Calculated properties

With DFT-r2SCAN, we obtain for GaAlBiSb in No. 9 (shear strain of +4.5% between the [001] and [010] directions) a mean NN distance of 2.677 Å, a shortest Bi–X distance (X in the first shell) of 2.719 Å and a longest center-to-vertex distance in the Bi coordination polyhedron of 2.772 Å. Calculations on rock salt tantalum carbide (under uniaxial strain of +1.5% in the [111] direction) with PET-MAD-S 1.6 (machine-learned potential) yield a volume of 11.1 Å³/atom. In the lab, unstrained TaC (Fm-3m) shows a volume of 11.04 Å³/atom (diffraction). With DFT-PBEsol, we obtain for CsNiH in Cmcm a volume of 21.9 Å³/atom. Calculations on ZnIn2SnN4 in No. 82 (shear strain of +2.25% between the [100] and [001] directions) with DFT-r2SCAN yield a mean NN distance of 2.083 Å, a shortest Zn–X distance (X in the first shell) of 2.050 Å and a longest center-to-vertex distance in the Zn coordination polyhedron of 2.066 Å. With DD-PBE0, we obtain for GaAl4P5 in No. 82 (in the GaAl4As5 lattice) a calculated minimum vertical band gap of 2.750 eV. With DSH, we obtain for BaTiV2O8 in No. 164 (in the BaHfV2O8 lattice) a calculated band gap of 5.15 eV. Calculations on Al3PAs2 in No. 156 (+2% uniaxial deformation along [1-100], cell otherwise fixed) with DFT-HSE06 yield a calculated minimum vertical band gap of 2.836 eV. Calculations on CsKIn2O2 in No. 8 with SOGGA yield a calculated minimum vertical band gap of 1.248 eV. With TASK, we obtain for MnHgCl2 in No. 12 (+2.4% biaxial (010) strain at constant perpendicular cell length) a magnetic moment of 0.00 μB per atom. Calculations on Ti3Zn2CuGa6 in No. 12 with DFT-r2SCAN yield a mean nearest-neighbour (NN) distance of zinc for a coordination number of 12 of 2.753 Å and a mean nearest-neighbour (NN) distance of copper for a coordination number of 12 of 2.734 Å. With DFT-HSE06, we obtain for BaAuO2 in No. 194 a ΔHf of -1.20 eV atom⁻¹. Calculations on D022 TaNi3 in No. 139 ((100)-plane biaxial strain: -1.2%) with DFT-HSE06 yield a calculated band gap of 0.00 eV. With DFT-PBEsol, we obtain for K2LiScI6 in I4/m a ΔHf of -1.51 eV atom⁻¹. With SOGGA, we obtain for InCu in No. 194 a lowest ω_opt(Γ) (< 0 if imaginary) of 107.7 1/cm. With DFT-PBEsol, we obtain for Ta2VPt in P4/mmm a resistivity–mean free path product in the basal plane of 7.777 10⁻¹⁶ Ω m² and an out-of-plane (c-axis) ρλ product of 9.352 10⁻¹⁶ Ω m². Calculations on Au2Ag3 in Immm with DFT (LDA) yield a volume of 16.2 Å³/atom.